In the lab, ZrO2 (phase not stated) shows a band gap of 5.8 eV (gate oxide). Calculations on ZrO2 (C2/m) with RS-DDH yield a computed energy band gap of 6.8 eV.
With AM05, we obtain for Cu2ZrCa (P4/mmm, tetragonal) (remark: doubtful) an average Fermi velocity of 2.908 10⁵ m/s.
Calculations on stannite CdAg2GeSe4 with PET-OMAD-S (machine-learned potential) yield a bulk modulus B of 54 GPa.
With DFT-PBEsol, we obtain for CuAuRb2Te2 (C2/m, monoclinic) an electron effective mass m* of 0.29 m0.
Calculations on GaBNAs (P-6m2, hexagonal) with GW (G0W0 from r²SCAN) yield a computed energy band gap of 0.4 eV.
As measured, unstrained BaO2 (I4/mmm) has a highest zone-centre phonon of 843 cm⁻¹ (powder, Raman). Calculations on tetragonal barium peroxide (I4/mmm, tetragonal) (+1.5% uniaxial strain along [110]) with DFT-PBEsol (remark: without LO-TO splitting) yield a top zone-centre optical mode of 920 cm^-1.
With DFT-PBEsol, we obtain for Zn4Si (Cmmm) a formation energy from the elements of 0.1 eV atom⁻¹.
With DFT-HSE06, we obtain for MnCaS2O8 (C2/m, monoclinic) (on the lattice of CaCoS2O8) a net spin moment of 0.4 μ_B/atom.